Computed values

At the revPBE level, Mo2PtNiSi4 [Pm] (on the lattice of Ti2PtNiSi4) shows a computed energy gap of 0.0 eV.
According to PET-OMAD-S (machine-learned potential), trigonal MoN2W [P3m1] (biaxially strained by -3% in the (10-10) plane) has a strain-induced change in total energy of 20.16 meV/atom and a mean in-plane stress σ_∥ (positive = tensile) of -7.748 GPa.
According to DFT (PBEsol), orthorhombic AgRe2 [Cmmm] has a density of states within about 0.2 eV of the Fermi energy of 0.892 states/eV per atom.
According to DFT-LDA, cubic barium chloride [Fm-3m] ([001] axis strained uniaxially by -0.75%) has a cell volume per atom of 30 A^3/atom. In the lab, unstrained BaCl2 (Fm-3m) shows a volume of 32.95 Å³/atom (diffraction).
According to DFT (PBE), γ-germanium nitride has a computed lowest direct band-gap energy E_dir of 1.875 eV.
At the DFT (PBEsol) level, hexagonal aluminum nitride (AlN) [P63/mmc] shows a lowest zone-center optical phonon frequency (negative if imaginary) of 200.1 cm⁻¹ and an average high-frequency dielectric constant of 5.288. Experiment gives AlN (P63mc) an electronic permittivity of 4.6.
At the Stillinger-Weber (force field) level, rhombohedral CdHgSeTe [R3m] (at a pressure of 3 GPa) shows a lowest zone-center optical phonon frequency (negative if imaginary) of 52.47 cm⁻¹.
According to DFT (PBEsol), tetragonal HfO6SnSr2 [I4/m] (+3% (001) biaxial strain, out-of-plane dimension fixed) has a strain-induced change in total energy of 23.91 meV/atom and a mean in-plane stress σ_∥ (positive = tensile) of 9.256 GPa.
At the DFT (PBEsol) level, trigonal BiGa3GeTe7 [P3m1] (biaxially strained by +1.5% in the (0001) plane) (remark: doubtful: the average over energy may be far from the value at the Fermi level itself, and can even change the other way) shows a density of states within about 0.4 eV of the Fermi energy of 0.348 states/eV per atom.
At the DFT (PBEsol) level, orthorhombic palladium (Pd) [Cmcm] shows a cell volume per atom of 15 A^3/atom. In experiments on Pd (Fm-3m), the volume is 14.71 Å³/atom (diffraction).
According to DFT (PBEsol), orthorhombic disilicon dinitride oxide (Si2N2O) [Cmc21] (biaxially strained by +3% in the (001) plane) has a computed lowest direct band-gap energy E_dir of 4.511 eV.
According to DFT (PBEsol), Hf3Co3Ge2Si [P-6] (remark: doubtful) has a largest atomic spin magnetic moment of 0.108 μ_B.
According to DFT (PBE), α-cesium chloride [Pm-3m] has a static dielectric constant of 10. As measured, CsCl (Pm-3m) has a static permittivity of 7.2.
According to PET-OMat-S (machine-learned potential), cubic Br6Cs2PbV [Fm-3m] has a cell volume per atom of 36 A^3/atom.
At the PET-OMat-S (machine-learned potential) level, trigonal As2Mn2Sr [P-3m1] (biaxially strained by +2% in the (0001) plane) (remark: not the ground state) shows a cell volume per atom of 22 A^3/atom.
According to PET-MAD-S 1.6 (machine-learned potential), Mg2ZnO3 [P-3m1] (-1% biaxial strain in the (11-20) plane) has a strain-induced change in total energy of 2.085 meV/atom and a mean in-plane stress σ_∥ (positive = tensile) of -3.643 GPa.